Computed values

With r²SCAN+rVV10, we obtain for SbTe₂Zn₃ (Imm2, No. 44) a volume per atom of 27.8 Å3/atom.
Calculations on Ag₁₆AtIn₁₆PS₁₅Se₁₅ (P1, No. 1) with HSEsol yield a volume per atom of 25.7 Å3/atom.
With HSE, we obtain for Ga₂O₃ (Cmc2₁, No. 36) a volume per atom of 14.5 Å3/atom. In experiments on Ga2O3 (C2/m), the volume is 10.44 Å³/atom (273 K, diffraction).
Calculations on Bi₁₅F₃₂NaO₈ (P1, No. 1) with r²SCAN+rVV10 yield a volume per atom of 13.6 Å3/atom.